Calculated properties

Within r2SCAN meta-GGA, Sc$_6$As$_5$Se (C2/m, monoclinic) is found to have a shear modulus G of 64 GPa and an elastic modulus (E) of 155 GPa.
A neutral vacancy on the strontium sublattice in SrAuIn$_3$ (I4mm, tetragonal) was studied in r2SCAN meta-GGA, where its net moment change per monovacancy (ΔM$_{vac}$) equals 0.00 μB.
In the lab, ZrC (Fm-3m) shows a density of 6.73 g/cm³ (cubic, 293 K) and a cohesive energy of 7.875 eV per atom (NaCl type). Within r2SCAN meta-GGA, rock-salt zirconium carbide is found to have a density of 6.56 g cm⁻³, an energy relative to the most stable decomposition products of -65 meV per atom, a cohesion energy of 7.65 eV/atom and a density of states at the Fermi level of 0.13 per eV per atom.
Within RPA, on RPBE's structures, the (110) face of CsCl-type ScRu is found to have an E$_{ads}$^RPA(CO) of -2.07 eV.
The (017) face of Sr$_3$Cu$_4$Ge$_4$ (Immm, orthorhombic) was studied in r²SCAN+rVV10, where its E$_{vac}$ − E$_F$ equals 3.50 eV.
Mg$_3$Al$_4$Mo(HPO$_4$)$_4$(PO$_4$)$_4$·8H$_2$O (P1, triclinic) was studied in r2SCAN meta-GGA, where its bulk modulus B equals 41 GPa.
Cu16Cd8Sn7GeTe32 (I-42m) was studied in r²SCAN+rVV10, where its magnetic moment equals 0.00 μB/atom.
Within r2SCAN meta-GGA, the (102) face of Rh$_2$ZnGa (P4/mmm, tetragonal) is found to have a surface energy of 1.87 J/m².
Ge$_2$Te$_3$ (C2/c, monoclinic) was studied in r²SCAN+rVV10, where its bulk modulus B equals 14 GPa.
Within HSE06 hybrid DFT, BaLa$_2$BeO$_5$ (P2$_1$/c, monoclinic) is found to have a theoretical band gap E$_g$ of 5.41 eV.
As measured, Fe2(C2O4)(HPO4)2·2H2O (P-1) has a volume of 10.45 Å³/atom (293 K, diffraction). Within r²SCAN+U+rVV10, Fe$_2$(C$_2$O$_4$)(HPO$_4$)$_2$·2H$_2$O (P-1, triclinic) is found to have an average volume per atom of 10.1 Å3/atom.
Within r2SCAN meta-GGA, Co$_{47}$PdGa$_{16}$ (Fmm2, orthorhombic) is found to have a magnetic moment of 1.20 μB/atom.
The (021) face of Sb$_2$N$_5$F$_{11}$ (C2/c, monoclinic) was studied in r²SCAN+rVV10, where its surface energy equals 0.17 J/m².
Within r2SCAN meta-GGA, TbRhSn (P-62m, hexagonal) is found to have a density of 10.02 g cm⁻³, an energy relative to the most stable decomposition products of -68 meV per atom and a density of states at the Fermi level of 0.68 per eV per atom.
Within r2SCAN meta-GGA, the (112) face of BaAgIn$_2$Sn (I4mm, tetragonal) is found to have a surface energy of 0.58 J/m².
The (310) face of Zr$_5$N$_2$ (C2/c, monoclinic) was studied in r²SCAN+rVV10, where its surface energy equals 2.25 J/m².
Within r²SCAN+rVV10, a neutral vacancy on the zinc sublattice in Tb$_2$AgZn (P4/mmm, tetragonal) (Zn-rich limit) is found to have a formation energy of 1.50 eV.
In the lab, TaSi2 (P6222) shows a work function of 4.71 eV (298 K). Within r2SCAN meta-GGA, the (110) face of TaSi$_2$ (tantalum disilicide) (I4/mmm, tetragonal) is found to have an E$_{vac}$ − E$_F$ of 4.01 eV.
Within r2SCAN meta-GGA, Ti$_3$SiN (Cmcm, orthorhombic) is found to have a surface energy of the most stable facet and termination in the N-rich limit of 1.88 J/m² and a work function of the most stable termination of the lowest-energy surface in the N-rich limit of 4.05 eV.
V2CrRe (Fm-3m) was studied in r2SCAN meta-GGA, where its average volume per atom equals 13.3 Å3/atom.
Within r2SCAN meta-GGA, Y$_2$MnFeO$_6$ (P2$_1$/c, monoclinic) (remark: the magnetic order is undecided) is found to have a magnetic moment of 0.10 μB/atom.
ScNi$_4$Ge$_2$ (P4$_2$/mnm, tetragonal) was studied in r2SCAN meta-GGA, where its magnetic moment equals 0.00 μB/atom.
Within r2SCAN meta-GGA, YZr$_2$Sn (Cmcm, orthorhombic) is found to have a bulk modulus B of 76 GPa.
Within G0W0 with spin-orbit coupling, La$_2$Zr$_2$O$_7$ (lanthanum zirconate) (Fd-3m, cubic) is found to have a theoretical band gap E$_g$ of 6.02 eV.
Within an optimally tuned hybrid (PBE-based, with a spin-orbit correction), As$_2$Te$_2$S (R-3m, rhombohedral) is found to have a theoretical optimally tuned hybrid-functional separation between the lowest direct gap and the fundamental gap of 0.04 eV.
Within r2SCAN meta-GGA, the (10-12) face of Zr$_5$Ge$_3$C (P6$_3$/mcm, hexagonal) is found to have a surface energy of 1.93 J/m².
Within r2SCAN meta-GGA, NbW$_8$ (R-3, rhombohedral) is found to have a formation enthalpy of -0.03 eV/atom.
Within r2SCAN meta-GGA, BiMoO$_4$ (P-1, triclinic) is found to have an average volume per atom of 13.4 Å3/atom.
Within r2SCAN meta-GGA, Rb$_2$ZnGeTe$_4$ (I-42m, tetragonal) is found to have a high-frequency dielectric constant ε$_∞$ (r2SCAN) of 6.76.
A neutral vacancy on the oxygen sublattice in La$_3$CO$_2$ (Immm, orthorhombic) was studied in r2SCAN meta-GGA, where its net moment change per monovacancy (ΔM$_{vac}$) equals 0.00 μB.
Within HSE06 without dispersion (on r²SCAN+rVV10's structures), ZrSn$_2$S$_4$ (Pbam, orthorhombic) (scheme: MBD-FI, parts: chains) is found to have an inter-chain binding energy per unit length from dispersion-uncorrected HSE06 of 39 meV/Å.
Within r²SCANh, Sr2VN3 (C2/c) is found to have a formation enthalpy of -1.36 eV/atom.